Computed values

[r2SCAN+rVV10] Tl3TaS4 (I-43m): atomic volume = 28.0 Å3/atom [lab value: volume 28.20 Å³/atom (diffraction)]
[r2SCAN+U] tetragonal MoMg2O4 (P4122): atomic volume = 11.3 Å3/atom
[DFT (r2SCAN)] orthorhombic VCu3Se2S2 (Cmm2): atomic volume = 20.6 Å3/atom
[DFT (r2SCAN)] orthorhombic SnAlCuS4 (Imma): atomic volume = 19.0 Å3/atom
[r2SCAN+rVV10] hexagonal Ba4OBr6 (P63mc): atomic volume = 33.0 Å3/atom
[DFT (r2SCAN)] NiAs-type cobalt arsenide: atomic volume = 13.5 Å3/atom [lab value: CoAs (Cmcm): volume 13.43 Å³/atom (diffraction)]
[r2SCAN+U] monoclinic Ni2CaO4 (P2/c): atomic volume = 11.2 Å3/atom
[r2SCAN+rVV10] orthorhombic La2Te5 (Cmcm): atomic volume = 32.1 Å3/atom
[DFT (r2SCAN)] NiAs-type titanium arsenide (P63/mmc): atomic volume = 17.6 Å3/atom
[DFT (r2SCAN)] trigonal Y2CF2 (P-3m1): atomic volume = 14.7 Å3/atom
[r2SCAN+rVV10] NdSbTe (P4/nmm): atomic volume = 29.7 Å3/atom
[DFT (r2SCAN)] monoclinic ZrSrSiO5 (C2/c): atomic volume = 13.5 Å3/atom
[DFT (r2SCAN)] orthorhombic SbO5As (P212121): atomic volume = 14.2 Å3/atom [lab value: volume 14.04 Å³/atom (diffraction)]
[r2SCAN+U] monoclinic NiTeO4 (P21/c): atomic volume = 11.0 Å3/atom
[r2SCAN+rVV10] rhombohedral Sn2CaN2 (R-3m): atomic volume = 18.3 Å3/atom
[DFT (r2SCAN)] Pr2SnS5 (Pbam): atomic volume = 22.4 Å3/atom [lab value: volume 21.63 Å³/atom (293 K, diffraction)]
[r2SCAN+rVV10] 1T-PtSe2 (P-3m1): atomic volume = 21.2 Å3/atom [lab value: volume 20.18 Å³/atom (diffraction)]
[DFT (r2SCAN)] orthorhombic aluminum tungstate: atomic volume = 15.4 Å3/atom
[r2SCAN+U+rVV10] monoclinic NH4Fe(HCO2)Cl2 (C2/c): atomic volume = 11.8 Å3/atom [lab value: volume 12.06 Å³/atom (90 K, diffraction)]
[DFT (r2SCAN)] orthorhombic Ta2O5 (tantalum(V) oxide) (Pmmn): atomic volume = 13.8 Å3/atom [lab value: Ta2O5 (Pmmm): volume 12.73 Å³/atom (diffraction)]
[r2SCAN+U] goethite (FeO(OH)) (Pnma): atomic volume = 8.7 Å3/atom [lab value: volume 8.63 Å³/atom (273 K, diffraction)]
[DFT (r2SCAN)] tetragonal Ti3La2Na2O10 (I4/mmm): atomic volume = 12.4 Å3/atom [lab value: volume 12.36 Å³/atom (diffraction)]
[DFT (r2SCAN)] monoclinic Ag2P3 (C2/m): atomic volume = 19.6 Å3/atom
[r2SCAN+rVV10] orthorhombic KCaBr3 (potassium calcium bromide) (Pnma): atomic volume = 32.4 Å3/atom
[DFT (r2SCAN)] monoclinic Ba2GeO4 (barium orthogermanate) (P21/c): atomic volume = 17.0 Å3/atom
[DFT (r2SCAN)] tetragonal Cu2Bi2O2TeSe (P4mm): atomic volume = 18.4 Å3/atom
[r2SCAN+rVV10] Ba2YAlTe5 (Cmc21): atomic volume = 35.5 Å3/atom
[DFT (r2SCAN)] PbBPO5 (P3121): atomic volume = 11.9 Å3/atom [lab value: volume 11.55 Å³/atom (diffraction)]
[DFT (r2SCAN)] orthorhombic GaBaF5 (P212121): atomic volume = 13.9 Å3/atom [lab value: volume 14.02 Å³/atom (diffraction)]
[DFT (r2SCAN)] tetragonal Au2SrO2 (I41/amd): atomic volume = 17.5 Å3/atom
[DFT (r2SCAN)] monoclinic IrLu3O7 (P21/m): atomic volume = 12.2 Å3/atom
[DFT (r2SCAN)] orthorhombic PdK2S2 (Immm): atomic volume = 24.2 Å3/atom